DFT results

Zr3W3Sb2 (R32, #155); PBEsol; volume per atom: 18.5 Å^3/atom
Zr4WC5 (R-3m, #166), +1% biaxial strain in the (0001) plane; r2SCAN; volume per atom: 12.6 Å^3/atom
BiTaC2 (R3m); MACE-MPA-0+D3(BJ) (machine-learned potential) (remark: doubtful: it relaxed to a cell whose proportions differ from the given one's by over 8%); volume per atom: 17.1 Å^3/atom
Cd6SSe5 (R3); r2SCAN+D3(BJ); volume per atom: 27.8 Å^3/atom
CuPt-ordered Ga0.5Al0.5As, +1.2% biaxial strain in the (0001) plane; PBE; volume per atom: 24.1 Å^3/atom
Ag2Ga2SeS3 (P1, #1), +2.4% biaxial strain in the (001) plane; SevenNet-l3i5 (machine-learned potential); volume per atom: 23.8 Å^3/atom
Ti3NbN4 (Cmmm); PBEsol; volume per atom: 9.6 Å^3/atom
Na2ZnBr4 (Pnma, #62), +0.8% biaxial strain in the (001) plane; PBEsol; volume per atom: 29.7 Å^3/atom; vs lab value: unstrained Na2ZnBr4 (Pnma): volume = 29.81 Å³/atom (diffraction)
In4Al2N3As3 (Pmm2, #25); PBEsol; volume per atom: 19.1 Å^3/atom
GaAlO3 (Pm-3m, #221); PBE; volume per atom: 9.9 Å^3/atom
Cr4MnFeB4 (P4/m); PBEsol; volume per atom: 8.6 Å^3/atom
clinocervantite (SbO2), +0.8% uniaxial strain along [001]; PBEsol; volume per atom: 12.8 Å^3/atom; vs lab value: unstrained SbO2 (C2/c): volume = 12.66 Å³/atom (diffraction)
ordered Sn0.125Ge0.875 (P3m1, #156); PBEsol; volume per atom: 24.3 Å^3/atom
TiNiSi2 (P4/mmm), -3% biaxial strain in the (001) plane; r2SCAN; volume per atom: 12.1 Å^3/atom
ordered Si0.5Ge0.5 (P63/mmc, #194); GFN1-xTB (tight binding); volume per atom: 18.6 Å^3/atom
CoRuSi4 (P4/mmm, #123); PBEsol; volume per atom: 13.6 Å^3/atom
Hf4C3N (Pm-3m); CHGNet 0.3.0 (machine-learned potential); volume per atom: 12.3 Å^3/atom
Cu (Fm-3m); PBEsol; volume per atom: 11.4 Å^3/atom; vs lab value: volume = 11.83 Å³/atom (diffraction)
CaCoO2 (P4/mmm, #123); PBE; volume per atom: 11.8 Å^3/atom
ZrMoN2 (P-3m1, #164); PBEsol; volume per atom: 10.9 Å^3/atom
AgCu11Al4 (P-4m2, #115), +0.5% biaxial strain in the (001) plane; PET-OMAD-S (machine-learned potential); volume per atom: 12.3 Å^3/atom
ordered Nb3Al0.5In0.5 (Pm-3, #200); PET-OMat-S (machine-learned potential); volume per atom: 18.3 Å^3/atom
2H-WS2 (P63/mmc, #194); r2SCAN+rVV10; volume per atom: 18.1 Å^3/atom; vs lab value: volume = 17.68 Å³/atom (diffraction)
Ti2PdZn (P4/mmm); rSCAN; volume per atom: 15.4 Å^3/atom